Crystal & Space group & System & Theory & Result & measured \\
\hline
Ag2O3 & Fdd2 & temperature: 300, grain: 20, mass of: O, mass: 108.0 & Boltzmann equation in r2SCAN, with O's mass set to 108 & mean lattice thermal conductivity at 300 K by the Boltzmann equation in r2SCAN, with one element's mass changed 8.08 W/(m K); lattice thermal conductivity in its best direction at 300 K by the Boltzmann equation in r2SCAN, with one element's mass changed 9.83 W/(m K); lattice thermal conductivity in its worst direction at 300 K by the Boltzmann equation in r2SCAN, with one element's mass changed 5.13 W/(m K); ratio of the best direction's lattice thermal conductivity to the worst's at 300 K by the Boltzmann equation in r2SCAN, with one element's mass changed 1.92; mean lattice thermal conductivity with one isotope of each element at 300 K by the Boltzmann equation in r2SCAN, with one element's mass changed 8.11 W/(m K); mean width of the phonons, as a share of their frequency, at 300 K by the Boltzmann equation in r2SCAN, with one element's mass changed 0.70 % & - \\
HgBeS2 & I-42d & - & ensemble Monte Carlo (on r2SCAN's valleys corrected by HSE06) & mean velocity of electrons over their first 50 nm at 100 kV/cm 1.47 10⁷ cm/s; drift velocity of electrons at 100 kV/cm 1.53 10⁷ cm/s & - \\
CuAu-ordered InAlAs2 & P-4m2 & - & DFT-HSE06 & calculated least direct gap 1.46 eV; density 4.75 g/cm³; energy above competing phases 14 meV/atom & - \\
LiCa3OsO6 & R-3c & - & DFT-r2SCAN & largest atomic moment 1.31 μB; magnetisation 0.00 T; lead of parallel spins over the best other order -50 meV per magnetic atom & ordered moment 2.2 μB (for Os, neutron powder diffraction) \\
Y2O2S & #164 & temperature: 300 & Boltzmann equation in PET-MAD, on a structure that the potential relaxed and DFT didn't & mean lattice thermal conductivity at 300 K by the Boltzmann equation in a learned potential 13.95 W/(m K); lattice thermal conductivity in its best direction at 300 K by the Boltzmann equation in a learned potential 15.45 W/(m K); lattice thermal conductivity in its worst direction at 300 K by the Boltzmann equation in a learned potential 10.95 W/(m K); ratio of the best direction's lattice thermal conductivity to the worst's at 300 K by the Boltzmann equation in a learned potential 1.41; mean lattice thermal conductivity with one isotope of each element at 300 K by the Boltzmann equation in a learned potential 14.02 W/(m K); mean width of the phonons, as a share of their frequency, at 300 K by the Boltzmann equation in a learned potential 1.17 % & - \\
TaSc4N5 & #87 & - & DFT-r2SCAN & density 6.48 g/cm³; energy above competing phases 25 meV/atom; cohesive energy 6.84 eV/atom; states at Fermi level 0.22 per eV per atom & - \\
TiMgN2 & #166 & - & HSEsol & volume 9.5 Å³ per atom & - \\
PbBa3Cl4F4 & #99 & - & DFT-HSE06 & calculated band gap 6.17 eV & - \\
ThOSe & #129 & - & DD-r2SCANH with spin-orbit coupling & excess of the least direct gap over the band gap by DD-r2SCANH 0.00 eV & - \\
ordered Mg0.2Zn0.8Te & #156 & - & r2SCAN+rVV10 & calculated Kane energy of the transition across the least direct gap 5.20 eV & - \\
ordered ScMg0.75Zn0.25 & #123 & - & DFT-r2SCAN & formation energy -0.12 eV per atom & - \\
Ti3Ge2 & #127 & - & DFT-r2SCAN & density 6.00 g/cm³; energy above competing phases 45 meV/atom; cohesive energy 5.06 eV/atom; states at Fermi level 0.66 per eV per atom & - \\